r²SCAN+rVV10 predicts that ZrPt3Se8 [P2/m] (at 2 GPa) has a near-Fermi-level density of states (DOS, window half-width ≈ 0.4 eV) of 0.224 states/eV per atom. PET-OMat-S (machine-learned potential) predicts that cubic ruthenium monosilicide (RuSi) [Fm-3m, no. 225] has a formation energy of 0.04 eV atom⁻¹. Experimentally, RuSi (phase not stated) has a formation enthalpy of -84.5 kJ/mol (298 K). DFT-PBE predicts that Sc3AlO6 [R3] has a bulk modulus K of 181 GPa. DFT (LDA) predicts that zincblende cadmium selenide [F-43m, no. 216] has a V/N of 27.5 Å³/atom. Experiment gives CdSe (P63mc) a volume of 28.05 Å³/atom (diffraction). DFT (LDA) predicts that tetragonal Hf<sub>2</sub>SnSiO<sub>8</sub> [I-4m2, no. 119] ((001) biaxial strain, ε = +2%) has a calculated bandgap energy of 3.35 eV. DFT (r2SCAN) gives rhombohedral cesium niobate (CsNbO<sub>3</sub>) [R3m, no. 160] a conduction-band effective mass of 1.61 m0. DFT-PBEsol predicts that Ge7Si9 [Pm] (+2.4% biaxial strain in the (010) plane) (remark: doubtful: the gap is so narrow that the bands may be inverted) has a hole effective mass (harmonic mean over directions) of 0.140 m0. DFT-PBE gives tetragonal strontium titanate (biaxially strained by -3.6% in the (001) plane, cell otherwise fixed) a strain energy of 42.26 meV/atom and a mean in-plane normal stress in the tension-positive convention of -16.28 GPa. rVV10 gives trigonal GeSiP<sub>2</sub> [P3m1, no. 156] a V/N of 23.7 Å³/atom. PBE+U gives 2H delafossite silver cobalt oxide ((0001) biaxial strain, ε = +0.75%) a V/N of 11.3 Å³/atom. DFT-PBEsol gives CaMgZnN2 [P2/c] (on the lattice of SrMgZnN2) a conduction-band effective mass of 0.13 m0. revPBE gives cubic Li3Bi [Fm-3m] a V/N of 19.7 Å³/atom. GW (G0W0 from PBE) predicts that tetragonal magnesium titanate (MgTiO<sub>3</sub>) [P4mm, no. 99] (P = 15 GPa) has a calculated lowest direct bandgap of 4.680 eV. As measured, MgTiO3 (geikielite, R-3) at ambient pressure has a band gap of 3.7 eV. HSE06@PBE gives stishovite (silica) [P4<sub>2</sub>/mnm, no. 136] (sheared by +1.5% between the [110] and [001] axes) a calculated bandgap energy of 7.51 eV. Experiment gives unstrained SiO2 (P42/mnm) an optical gap of 8.75 eV (single crystal, 290 K, optical absorption threshold). HSE06@PBE predicts that orthorhombic Y<sub>3</sub>TaO<sub>7</sub> [Cmcm, no. 63] ((001) biaxial strain, ε = +2%) has a calculated lowest direct bandgap of 5.418 eV. DFT (LDA) gives monoclinic WMoS<sub>2</sub>Se<sub>2</sub> [Pm, no. 6] (remark: doubtful: it includes the strain energy of another functional's geometry) a formation energy of -0.87 eV atom⁻¹. DFT (LDA) gives tetragonal CeFeRuP<sub>2</sub> [I-4m2, no. 119] a formation energy of -1.06 eV atom⁻¹. PET-OMAD-S (machine-learned potential) predicts that t-zirconia has an elastic stiffness coefficient c<sub>44</sub> of 40.77 GPa, a Poisson's ratio (Hill) of 0.308, a longitudinal wave speed c<sub>L</sub> in a polycrystal of 6.865 km s⁻¹, a polycrystalline shear wave velocity of 3.616 km s⁻¹ and a θ<sub>D</sub>^el of 539.9 K. In the lab, it shows a Poisson's ratio of 0.32 (tetragonal, ceramic). In the lab, ZrO2 (phase not stated) shows a longitudinal speed of sound of 7020 m/s (ceramic, sample density 5.70 g/cm3) and a transverse speed of sound of 3660 m/s (ceramic, sample density 5.70 g/cm3). DFT-PBEsol gives trigonal MgZnTe<sub>2</sub> [P3m1, no. 156] a lowest ω<sub>opt</sub>(Γ) (< 0 if imaginary) of 20.50 cm-1, a mean clamped-ion dielectric constant of 7.213 and a long-wavelength refractive index n<sub>∞</sub> averaged over polarisation directions of 2.686. DFT-PBE predicts that monoclinic TiNiGe<sub>2</sub>Si<sub>2</sub> [C2, no. 5] has a formation energy of -0.07 eV atom⁻¹. DFT (r2SCAN) predicts that orthorhombic NbTa<sub>3</sub>Si<sub>4</sub> [Pmmm, no. 47] has a formation energy of -0.26 eV atom⁻¹. DFT (r2SCAN) gives a two-dimensional crystal of titanium diselenide (TiSe<sub>2</sub>) (fixed SnSe<sub>2</sub> cell) a calculated bandgap energy of 0.51 eV. DFT-PBE predicts that orthorhombic NaCr<sub>2</sub>Pd<sub>3</sub> [Imma, no. 74] has a V/N of 18.2 Å³/atom. HSE06@PBE gives P-gold(I) bromide (-1.5% [100] uniaxial strain) a calculated lowest direct bandgap of 2.349 eV.